TASK gives ScSF (space group No. 59) (remark: doubtful) a mean electron mass of 1.51 m_e.
BLYP gives CaZn5As4 (space group P-3m1) a density of states within about 0.2 eV of the Fermi level of 0.168 states/eV per atom.
LDA gives CuPt-ordered Ga2PAs (at 2 GPa) a lowest optical phonon at the zone centre (negative if imaginary) of 67.07 cm⁻¹.
MACE-MPA-0 (machine-learned potential) gives Ti2Rh4Ni2B (space group I4/mmm) (+2% uniaxial strain along [110]) a volume of 13.1 Å³/atom.
r²SCAN+D3(BJ) gives TiZrHf4S2Se10 (space group No. 1) (+2% biaxial strain in the (001) plane) a longest distance from Zr to its first shell of neighbours of 2.704 Å and a strain normal to the (001) plane of -0.903 %.
rev-vdW-DF2 gives MoZrSe2Te2 (space group No. 164) (remark: doubtful) a density of states within about 0.2 eV of the Fermi level of 0.567 states/eV per atom.
LDA gives ScAgTeS (space group No. 24) (remark: doubtful: it includes the strain energy of another functional's geometry) an energy of formation of -0.83 eV/atom.
PBEsol gives Bi2Sr2O2Se3 (space group No. 12) (at 2 GPa) a volume of 23.1 Å³/atom. Experimentally, Bi2Sr2O2Se3 (P21/c) at ambient pressure has a volume of 24.33 Å³/atom (295 K, diffraction).
r2SCAN gives PbCO3 (space group No. 59) a calculated band gap of 3.73 eV. In experiments on PbCO3 (Pnma), the band gap is 4.4 eV.
OFR2 gives AuCl3 (space group P21/c) (+1.5% shear strain between [001] and [010]) an onset of strong absorption (10 per μm) of 1.694 eV, a reflectance at 589 nm of 27.79 %, a refractive index at 589 nm of 2.404, an extinction coefficient at 589 nm of 1.315, a refractive index at 193 nm of 1.790 and an extinction coefficient at 193 nm of 0.316.
HSE06 predicts that FeSeO (space group No. 14) (+2.4% biaxial strain in the (100) plane) has a volume of 12.6 Å³/atom.
PBEsol predicts that CrCs2ClBr5 (space group No. 107) (spins alternating (110) planes) has a density of 4.389 g/cm³ and a mean distance to the nearest neighbour of 2.684 Å.
r2SCAN predicts that SrPdBr6 (space group R-3) has a volume of 30.7 Å³/atom.
PBEsol gives WMnPb2O6 (space group No. 12) (spins parallel) a lattice constant a of 9.753 Å, a lattice constant b of 5.658 Å, a lattice constant c of 5.775 Å, a density of 9.607 g/cm³ and a mean distance to the nearest neighbour of 2.078 Å.
PET-OMat-S (machine-learned potential) predicts that MnK3Cl5 (space group No. 140) (remark: without LO-TO splitting) has a top optical phonon of 306 cm-1.
r2SCAN predicts that stannite Cu2ZnGeSe4 (space group I-42m) (+0.75% biaxial strain in the (110) plane) has an energy relative to the unstrained cell of 0.952 meV/atom and a mean in-plane stress, positive in tension of 0.926 GPa.